rev-vdW-DF2 run on NiCaCN, thin (100)-oriented layer, approximately 9 Å thick, indexed in the ordered unit cell, with Pb on the outermost Ca sites finished: WF = 3.83 eV
DFT-r2SCAN run on orthorhombic Ba2Si (Pnma) finished: lattice constant a = 8.465 Å, cell parameter along the b axis = 5.412 Å, length of lattice vector c = 10.12 Å, D_calc = 4.338 g cm⁻³, average nearest-neighbor distance ⟨d_NN⟩ = 3.336 Å, shortest interatomic contact = 3.323 Å; vs experimental value: a = 8.43, b = 5.4, c = 9.88 Å (diffraction, on the paper's own axes)
DFT-r2SCAN run on rhombohedral Co7IrSi8 (R3), Mn_{Co} (site 3 of 3), 1 out of 14 finished: substitution energy E_sub = 0.75 eV
BEEF-vdW run on monoclinic Ti2Hf3S10 (C2/m), 2D form, 1 layer thick finished: IP = 6.50 eV
r2SCAN+SOC run on PdAg2 (Pnma), (100) surface, 11.5 Å film (remark: doubtful: it includes the strain energy of another functional's geometry) finished: surface energy = 1.28 J m⁻²
DFT-PBEsol run on rhombohedral Sn2Ca (R-3m), Cd_{Sn} (6-fold site), 1 out of 16 finished: N(E) within ~0.4 eV of E_F = 0.196 states/eV per atom
DFT-PBEsol run on monoclinic Co5Cr (100) (C2/m), 14.7 Å slab (remark: doubtful) finished: WF = 4.71 eV
r2SCAN+SOC run on Cu, Sn_{Cu}, 1 out of 27 finished: N(E) within ~0.4 eV of E_F = 0.303 states/eV per atom
DFT-r2SCAN run on monoclinic Bi2Ca4AsPO12 (Cm) finished: V/N = 14.5 Å3/atom
DFT-r2SCAN run on Ga3Al3PAs5 (Pm) finished: lattice constant a = 6.900 Å, cell parameter along the b axis = 3.988 Å, length of lattice vector c = 9.761 Å
DFT-r2SCAN run on PdNi2Ge2 (Pm), (010) surface, 5.5 Å film finished: N(E) within ~0.2 eV of E_F = 0.633 states/eV per atom
WC run on orthorhombic ZnRu6V5 (010) (Cmmm), 18.9 Å slab finished: calculated band gap = 0.00 eV
DFT (LDA) run on trigonal Sn2PdZr6 (P31m), neutral Sn_{i}, 27-atom simulation cell finished: N(E) within ~0.4 eV of E_F = 0.861 states/eV per atom
DFT-r2SCAN run on rhombohedral Al3Ag4 (R3), neutral V_{Al}, 28-atom simulation cell finished: average nearest-neighbor outward relaxation at the defect site = -0.029 Å, maximum host-atom displacement = 0.111 Å
DFT-PBEsol run on tetragonal AlGaCu (100) (P4/nmm), 22.4 Å slab finished: N(E) within ~0.2 eV of E_F = 0.348 states/eV per atom
DFT-HSE06 run on trigonal Ti2ScBa3O9 (P-3m1), neutral Sc_{Ti}, 30-atom cell, chemical potentials of the pure elements (remark: doubtful: it includes the strain energy of another functional's geometry) finished: defect formation energy = 2.50 eV
optB86b-vdW run on tetragonal AgCuB2F10 (P4) finished: calculated band gap = 0.00 eV
DFT-PBEsol run on φ-In2Ag finished: N(E) within ~0.4 eV of E_F = 0.390 states/eV per atom
PET-MAD-S 1.6 (machine-learned potential) run on triclinic Pb2Na3Cl8 (P-1) finished: V/N = 28.8 Å3/atom
DFT-HSE06 run on Ti8ZnSb2 (C2/m), (001) surface, 12.7 Å film finished: N(E) within ~0.2 eV of E_F = 0.713 states/eV per atom
DFT-r2SCAN run on hexagonal Cu2NiCo (11-20) (P-6m2), 4.9 Å slab finished: calculated band gap = 0.00 eV
DSH run on monoclinic Zn3CdS2Te2 (Pm), neutral Zn_{S} (next to 1 Cd and 3 Zn), 32-atom simulation cell (remark: doubtful) finished: calculated largest eigenvalue gap in the neighborhood of the Fermi level = 0.636 eV, calculated energy gap between occupied and unoccupied states = 0.636 eV
DFT-HSE06 run on tetragonal BiAu2BaSb (100) (P4/nmm), 9.9 Å slab finished: calculated band gap = 0.00 eV
DFT-r2SCAN run on trigonal AuNiMn6Ta4 (P-3m1) finished: N(E) within ~0.4 eV of E_F = 0.845 states/eV per atom, alloy formation enthalpy from the P63/mmc parent compounds Ta2Mn3Au and Ta2Mn3Ni = 8.251 meV per atom